Simulation summary

VPtSe3Te in #8, (100) in-plane biaxial strain of +2%
functional: rev-vdW-DF2
mean atomic volume: 22 Å^3/atom

SrCaMn8As4 in #10
functional: r2SCAN
remark: doubtful: the cells may be in different spin or electronic states, so their differences needn't come from the stated change
mean atomic volume: 18 Å^3/atom

Y3NbO7 in #62
functional: HSE06
mean atomic volume: 13 Å^3/atom

Fe5Ge in P-3m1, -1% biaxial strain in the (11-20) plane
functional: PET-OMat-S (machine-learned potential)
mean atomic volume: 12 Å^3/atom

Fe2Si in P-3m1, +1.6% uniaxial strain along [0001]
functional: PBEsol
mean atomic volume: 10 Å^3/atom

C6H12Cl2HgN4S3 in P-1
functional: r2SCAN+rVV10
mean atomic volume: 12 Å^3/atom

face-centered cubic Pt
functional: PBEsol
mean atomic volume: 15 Å^3/atom
observed: volume = 15.09 Å³/atom (diffraction)

CuSbTe3 in #36
functional: HSE06
mean atomic volume: 31 Å^3/atom

SrPtGa in P213
functional: r2SCAN
mean atomic volume: 25 Å^3/atom

beta-cristobalite SiO2 in I-42d
functional: HSE06
mean atomic volume: 15 Å^3/atom
observed: SiO2 (P3221): volume = 12.54 Å³/atom (diffraction)

La2Pd4Pt2Al in #12, uniaxial [001] strain of +1.2%
functional: r2SCAN
mean atomic volume: 19 Å^3/atom

Co2NiGa in #123
functional: PBEsol
mean atomic volume: 11 Å^3/atom